First-principles data

## rock-salt gallium arsenide (Fm-3m, cubic)
GFN1-xTB (tight binding) results
volume: 19.6 Å³ per atom
expt.: GaAs (F-43m): volume 22.59 Å³/atom (diffraction)

## NbSnS2Se2 (P2/m)
PBE+D3(BJ) results
volume: 22.5 Å³ per atom

## In<sub>2</sub>TeSe (P6<sub>3</sub>mc, hexagonal)
PBEsol+D3 results
volume: 31.7 Å³ per atom

## Pt4Te7S (P3m1)
r²SCAN+D3(BJ) results
volume: 24.1 Å³ per atom